Within RPBE, NiCdPCl (space group #119) (fixed MgNiPCl cell) is found to have a theoretical band gap of 0.0 eV.
Ga2SeS (space group #160) was studied in PBE+D3(BJ) (remark: without LO-TO splitting), where its highest zone-center phonon equals 331 cm⁻¹. Experimentally, GaSe0.5S0.5 (alloy, layered hexagonal, P63/mmc) has a highest zone-centre phonon of 340 cm⁻¹ (Raman spectroscopy).
GaCu2ScO4 (space group #164) was studied in GW (G0W0 from PBE), where its theoretical smallest direct gap equals 2.825 eV.
Sc2Pb3O5F2 (space group #139) was studied in SevenNet-l3i5 (machine-learned potential), where its elastic constant C44 equals 12.92 GPa.